DFT results

Zr4AsP3 in P-3m1 was studied in DFT (r2SCAN), where its computed VBM–CBM gap equals 0.00 eV.

Within r2SCAN+U+rVV10, K3Ni4Cr2F18 in C2, monoclinic (remark: the magnetic order is undecided) is found to have a magnetization M of 0.33 Bohr magnetons per atom.

Within DFT (r2SCAN), BaRh2Zn in R-3m is found to have a magnetization M of 0.00 Bohr magnetons per atom.

Within r2SCAN+U, Cs3NiO2(O2)2 in C2, monoclinic is found to have a computed VBM–CBM gap of 0.76 eV.

Within a learned potential, on a structure that the potential relaxed and DFT didn't, Li4CoO5 in P3, trigonal is found to have a MLIP-relaxed volume (no DFT relaxation) of 8.49 Å3/atom, a MLIP formation energy (MLIP-relaxed structure, no DFT relaxation) of -1.628 eV per atom and a machine-learned force field energy above the hull of competing phases (MLFF-optimised geometry, not optimised by DFT) of 76 meV/atom.

Within a learned potential, which relaxed it where DFT didn't, Ca2Fe3O8 in R-3m, rhombohedral is found to have a volume of the structure optimised with an ML potential alone of 11.37 Å3/atom, a ML-potential formation energy at its own relaxed geometry of -1.963 eV per atom and a MLIP hull distance at the MLIP-optimized geometry of 108 meV/atom.

Within hybrid DFT (HSE06), Na3BiO4 in P2/c, monoclinic is found to have a computed VBM–CBM gap of 2.71 eV. In experiments on it, the band gap is 2.61 eV (monoclinic, powder).

Within DFT (r2SCAN), V5Cr2C5 in C2/m, monoclinic is found to have a site magnetic moment (max.) of 2.01 μ_B, a magnetic polarization J of 0.00 T, a magnitude of the spin polarization at the Fermi level of 0.0 % and a lowest energy among non-FM spin configurations, referenced to FM of -189 meV per magnetic atom.

Lu3RhO6 in P21/c, monoclinic was studied in r2SCAN+rVV10, where its mass density equals 10.09 g cm⁻³, its formation energy with respect to competing phases equals 88 meV/atom and its cohesive energy (E_coh) equals 6.78 eV per atom.

Na3Sc4Ti2O8 in R-3m, rhombohedral was studied in DFT (r2SCAN), where its magnetization M equals 0.00 Bohr magnetons per atom.

Nb2Pb2C in P-3m1, trigonal was studied in DFT (r2SCAN), where its volume equals 20.6 Å3/atom.

Within r2SCAN+U, NaMnF4 in P21/c, monoclinic is found to have a current spin polarization along the optimal direction of 0.0 %, a max. AM spin splitting of 0.00 eV, a mean altermagnetic band splitting of 0.000 eV and an E(lowest non-altermagnetic order) − E(lowest altermagnetic order) of -10.0 meV per magnetic atom.

Within DFT (r2SCAN), TaOs in Pm-3m is found to have a computed VBM–CBM gap of 0.00 eV. As measured, TaOs (phase not stated) has a band gap of 0 eV (a metal, no gap).

Cr2Fe4Ge in R-3m was studied in DFT (r2SCAN), where its mass density equals 7.76 g cm⁻³, its formation energy with respect to competing phases equals 155 meV/atom, its cohesive energy (E_coh) equals 4.11 eV per atom and its total density of states (TDOS) at E_F equals 0.79 per eV per atom.

Within RPBE, Ba3Y2UO9 in P63/mmc, hexagonal (compare: mixture) is found to have a RPBE equilibrium volume of 17.93 Å3/atom and a RPBE formation energy of -3.005 eV per atom.

Within DFT (r2SCAN), Li3CuI4 in P-43m, cubic is found to have a magnetization M of 0.00 Bohr magnetons per atom.

Within hybrid DFT (HSE06), KLiGa2H8 in R-3, rhombohedral is found to have a computed VBM–CBM gap of 6.14 eV.

Within DFT-PBE, CaGdBi in P63/mmc, hexagonal is found to have an enthalpy of formation of -0.57 eV per atom.

Within DFT (r2SCAN), LaNi4Pt in Cmmm, orthorhombic is found to have an enthalpy of formation of -0.45 eV per atom.

Within a learned potential, harmonic, on a structure that the potential relaxed and DFT didn't, Li4Fe2Zr2O9 in Cmmm, orthorhombic is found to have a MLIP-predicted lowest ω_opt(Γ) (< 0 if imaginary) of 86 cm^-1, an ω_max(Γ) (MLIP, no LO-TO splitting) of 862 cm^-1, a phonon ω_min over cell-doubling q (ML potential, < 0 if imaginary) of 26 cm^-1, a largest imaginary phonon frequency from a machine-learning potential (given as negative, 0 if none) of 0 cm^-1, a maximum phonon frequency (machine-learning potential) of 885 cm^-1 and a first moment of the normalised phonon DOS from a machine-learned potential of 373 cm^-1.

Li2RhGa2 in R-3m, rhombohedral was studied in DFT (r2SCAN), where its mass density equals 6.13 g cm⁻³, its cohesive energy (E_coh) equals 3.40 eV per atom and its total density of states (TDOS) at E_F equals 0.34 per eV per atom.

defect chalcopyrite ZnGa2S4 was studied in DFT (r2SCAN), where its ion-clamped dielectric constant (r²SCAN) equals 5.50.

Within DFT-PBE, beta-SrAl2O4 in P6322, hexagonal is found to have an enthalpy of formation of -2.99 eV per atom. In experiments on SrAl2O4 (P21), the formation enthalpy is -2340.5 kJ/mol, or -3.4654 eV/atom (298 K).

Within r2SCAN+rVV10, B1 GdAs is found to have a shear modulus of elasticity of 55.9 GPa and an E-modulus of 136 GPa.